DFT results

A15 Nb3Au was studied in r2SCAN+SOC, where its density of states within about 0.2 eV of the Fermi level equals 1.388 states/eV per atom.

Within AM05, TaNb2N3 [P-62m] (on the lattice of TaW2N3) is found to have a density of states within about 0.2 eV of the Fermi level of 0.082 states/eV per atom.

PtAl [I41/amd] (on the lattice of PtCu) was studied in WC, where its density of states within about 0.2 eV of the Fermi level equals 0.237 states/eV per atom and its mean Fermi velocity equals 8.816 10⁵ m/s.

Within PBEsol, fluorite-type LuH2 [Fm-3m] is found to have a density of states within about 0.2 eV of the Fermi level of 0.192 states/eV per atom, a mean Fermi velocity of 7.190 10⁵ m/s, a shear modulus (Hill average) of 58.18 GPa, a Young's modulus (Hill average) of 145.8 GPa, an elastic constant C11 of 146.4 GPa and an elastic constant C12 of 74.71 GPa.

LaIn2 [P63/mmc] (on the lattice of SrIn2) was studied in PBEsol, where its density of states within about 0.2 eV of the Fermi level equals 0.689 states/eV per atom, its Drude plasma energy (mean over directions) equals 3.871 eV, its Drude plasma energy (in the basal plane) equals 3.618 eV, its Drude plasma energy (along c) equals 4.333 eV, its resistivity times mean free path, ρλ (mean over directions) equals 17.40 10⁻¹⁶ Ω m² and its resistivity times mean free path, ρλ (in the basal plane) equals 19.98 10⁻¹⁶ Ω m².

TaWSi4 [P4/mmm] was studied in r²SCAN, where its density of states within about 0.2 eV of the Fermi level equals 0.195 states/eV per atom, its Drude plasma energy (mean over directions) equals 3.938 eV, its Drude plasma energy (in the basal plane) equals 4.539 eV, its resistivity times mean free path, ρλ (mean over directions) equals 22.93 10⁻¹⁶ Ω m², its resistivity times mean free path, ρλ (in the basal plane) equals 17.42 10⁻¹⁶ Ω m² and its resistivity times mean free path, ρλ (along c) equals 62.32 10⁻¹⁶ Ω m².

Within AM05, Pd [Fm-3m] (at 2 GPa) is found to have a density of states within about 0.2 eV of the Fermi level of 2.121 states/eV per atom, a mean Fermi velocity of 2.995 10⁵ m/s, a Drude plasma energy (mean over directions) of 7.522 eV and a resistivity times mean free path, ρλ (mean over directions) of 4.054 10⁻¹⁶ Ω m². In the lab, Pd (Fm-3m) at ambient pressure shows a plasma energy of 6.5 eV (crystalline, Drude range up to 0.16 eV, damping 0.16 eV, optical).

Within PBE, ordered W0.5Mo0.5 [P21/m] (on the lattice of TiMo) is found to have a density of states within about 0.2 eV of the Fermi level of 0.530 states/eV per atom and a mean Fermi velocity of 7.266 10⁵ m/s.

L10 PdZn [P4/mmm] was studied in PBEsol, where its density of states within about 0.2 eV of the Fermi level equals 0.211 states/eV per atom, its mean Fermi velocity equals 10.51 10⁵ m/s, its shear modulus (Hill average) equals 58.29 GPa, its Young's modulus (Hill average) equals 156.8 GPa, its elastic constant C11 equals 247.7 GPa and its elastic constant C12 equals 107.7 GPa.

α-Sn [Fd-3m] (at 2 GPa) was studied in MS2, where its density of states within about 0.2 eV of the Fermi level equals 0.027 states/eV per atom.

Within r²SCAN, δ′-NbN (-1% biaxial strain in the (0001) plane) is found to have a density of states within about 0.2 eV of the Fermi level of 0.166 states/eV per atom, a mean Fermi velocity of 4.491 10⁵ m/s, a Drude plasma energy (mean over directions) of 2.991 eV, a Drude plasma energy (in the basal plane) of 2.819 eV, a Drude plasma energy (along c) of 3.309 eV and a resistivity times mean free path, ρλ (mean over directions) of 26.67 10⁻¹⁶ Ω m². Measurements on NbN (Fm-3m) find a plasma energy of 10.6 eV (film, ellipsometry), a plasma energy of 7.17 eV (film, 295 K, Drude-Lorentz fit to published optical spectra) and a plasma energy of 8.89 eV (film, Drude-Lorentz fit to a published dielectric function).

Within PBEsol, NbSiAs [P4/nmm] (-3.6% biaxial strain in the (001) plane) is found to have a density of states within about 0.2 eV of the Fermi level of 0.188 states/eV per atom, a Drude plasma energy (mean over directions) of 2.225 eV, a Drude plasma energy (in the basal plane) of 2.353 eV, a Drude plasma energy (along c) of 1.945 eV, a resistivity times mean free path, ρλ (mean over directions) of 45.72 10⁻¹⁶ Ω m² and a resistivity times mean free path, ρλ (in the basal plane) of 39.17 10⁻¹⁶ Ω m².

Within r²SCAN, gamma TiAl (+2% uniaxial strain along [110]) is found to have a density of states within about 0.2 eV of the Fermi level of 0.798 states/eV per atom, a mean Fermi velocity of 4.091 10⁵ m/s, a Drude plasma energy (mean over directions) of 5.002 eV, a resistivity times mean free path, ρλ (mean over directions) of 8.994 10⁻¹⁶ Ω m², an energy relative to the unstrained cell of 2.913 meV/atom and a uniaxial stress, positive in tension of 2.785 GPa.

Within PBEsol, C15 CaNi2 [Fd-3m] is found to have a density of states within about 0.2 eV of the Fermi level of 0.906 states/eV per atom, a Drude plasma energy (mean over directions) of 3.252 eV and a resistivity times mean free path, ρλ (mean over directions) of 11.58 10⁻¹⁶ Ω m².

Within PBEsol, hexagonal WC [P-6m2] is found to have a density of states within about 0.2 eV of the Fermi level of 0.146 states/eV per atom, a Drude plasma energy (mean over directions) of 3.314 eV, a Drude plasma energy (in the basal plane) of 3.348 eV, a Drude plasma energy (along c) of 3.245 eV, a resistivity times mean free path, ρλ (mean over directions) of 24.79 10⁻¹⁶ Ω m² and a resistivity times mean free path, ρλ (in the basal plane) of 23.54 10⁻¹⁶ Ω m².

TaVN2 [P-6m2] was studied in PBE (remark: doubtful), where its density of states within about 0.2 eV of the Fermi level equals 0.085 states/eV per atom.

AlB2-type VB2 [P6/mmm] was studied in PBE, where its density of states within about 0.2 eV of the Fermi level equals 0.393 states/eV per atom and its mean Fermi velocity equals 5.007 10⁵ m/s.

Within SCAN, A15 Ta3Sb is found to have a density of states within about 0.2 eV of the Fermi level of 0.322 states/eV per atom.

Within LDA, Zr [Fm-3m] is found to have a density of states within about 0.2 eV of the Fermi level of 1.363 states/eV per atom, a mean Fermi velocity of 5.341 10⁵ m/s, a Drude plasma energy (mean over directions) of 7.132 eV and a resistivity times mean free path, ρλ (mean over directions) of 5.547 10⁻¹⁶ Ω m².

Within r²SCAN, omega-Ti (-0.5% biaxial strain in the (0001) plane) is found to have a density of states within about 0.2 eV of the Fermi level of 0.807 states/eV per atom, a mean Fermi velocity of 2.332 10⁵ m/s, a Drude plasma energy (mean over directions) of 2.949 eV, a Drude plasma energy (in the basal plane) of 2.921 eV, a Drude plasma energy (along c) of 3.002 eV and a resistivity times mean free path, ρλ (mean over directions) of 16.61 10⁻¹⁶ Ω m². In the lab, unstrained Ti (P63/mmc) shows a plasma energy of 2.52 eV (Drude fit by eye to infrared optical constants).

In [I4/mmm] (-2.4% uniaxial strain along [100]) was studied in PBE+D3, where its density of states within about 0.2 eV of the Fermi level equals 0.447 states/eV per atom, its mean Fermi velocity equals 14.59 10⁵ m/s, its Drude plasma energy (mean over directions) equals 10.45 eV and its resistivity times mean free path, ρλ (mean over directions) equals 7.260 10⁻¹⁶ Ω m². In experiments on unstrained In (I4/mmm), the plasma energy is 10.9 eV (unrestricted Drude plus two-Lorentz fit).

NaIn2 [Fd-3m] was studied in r²SCAN, where its density of states within about 0.2 eV of the Fermi level equals 0.461 states/eV per atom, its Drude plasma energy (mean over directions) equals 6.265 eV and its resistivity times mean free path, ρλ (mean over directions) equals 12.70 10⁻¹⁶ Ω m².

Within PBEsol, rock-salt ScS [Fm-3m] is found to have a density of states within about 0.2 eV of the Fermi level of 0.504 states/eV per atom, a mean Fermi velocity of 7.556 10⁵ m/s, a Drude plasma energy (mean over directions) of 6.801 eV and a resistivity times mean free path, ρλ (mean over directions) of 8.482 10⁻¹⁶ Ω m².

Within PBE, AuCu3-type ScIn3 [Pm-3m] is found to have a density of states within about 0.2 eV of the Fermi level of 0.491 states/eV per atom and a mean Fermi velocity of 6.474 10⁵ m/s.